How well do first-principles methods describe NaYbP2O7 (P21/c)?

Volume: calculated: r2SCAN 13.67 Å³/atom | measured: 13.67 Å³/atom (293 K, diffraction)